* B1 MgTe: GGA-PBEsol isotropic Poisson ratio (VRH) 0.229, longitudinal wave velocity of the polycrystalline aggregate 4.393 km s⁻¹, polycrystalline shear wave velocity 2.606 km s⁻¹, Debye characteristic temperature from elastic data 291.1 K
* hcp Mg in P63/mmc, at 2 GPa: GGA-PBEsol near-Fermi-level density of states (DOS, window half-width ≈ 0.2 eV) 0.396 states/eV per atom, ⟨vF⟩ 9.830 10⁵ m/s, directionally averaged bare plasma frequency 7.686 eV, unscreened plasma energy in the basal plane 7.554 eV, ωp ∥ c 7.944 eV, directionally averaged resistivity–mean free path product 9.530 10⁻¹⁶ Ω m²
* GaInP2 in P-4m2: GGA-PBEsol effective mass of electrons 0.08 m₀ [experiment: GaInP2 (alloy, F-43m): electron mass = 0.092 m_e (film, optically detected cyclotron resonance)]
* V2W in Fd-3m, #227: PET-MAD-S 1.6 (machine-learned potential) frequency of the lowest Γ-point optical mode (negative values denote imaginary frequencies) 126.3 cm^-1
* fcc La in Fm-3m, +2% biaxial strain in the (001) plane, other dimensions held: GGA-PBEsol (remark: doubtful) electrical resistivity at 300 K 92.8 μΩ-cm [experiment: unstrained La (fcc, Fm-3m): resistivity = 65 μΩ cm (273.15 K, ideal resistivity, impurity part subtracted)]
* cubic BAs, +2.25% biaxial strain in the (001) plane: PET-OMAD-S (machine-learned potential) average volume per atom 14.0 Å³/atom [experiment: unstrained BAs (F-43m): volume = 13.63 Å³/atom (diffraction)]
* AlNiRuTa in P4mm, #99: GGA-PBEsol second-order elastic constant C13 196.7 GPa, second-order elastic constant C33 252.8 GPa, second-order elastic constant C44 92.51 GPa, directionally averaged bare plasma frequency 4.742 eV, unscreened plasma energy in the basal plane 4.784 eV, ωp ∥ c 4.657 eV
* Zn2CaSb2 in P-3m1, #164, +2% biaxial strain in the (0001) plane, other dimensions held: r2SCAN+SOC (remark: doubtful) near-Fermi-level density of states (DOS, window half-width ≈ 0.2 eV) 0.028 states/eV per atom